Simulation summary

Measurements on unstrained Ti2N (I41/amd) find a volume of 12.58 Å³/atom (diffraction). At the GFN1-xTB (tight binding) level, δ′-Ti2N (space group I41/amd) (-0.8% biaxial strain in the (001) plane) shows a mean atomic volume of 12.2 Å3/atom.
At the EAM (force field) level, CoNi (space group P63/mmc) shows a mean atomic volume of 11.0 Å3/atom.
At the rSCAN level, In2Hf2O7 (space group C2/m) (at 6 GPa) shows a mean atomic volume of 12.0 Å3/atom.
At the PBEsol level, GeSi3Ti3V (space group #6) shows a mean atomic volume of 14.2 Å3/atom.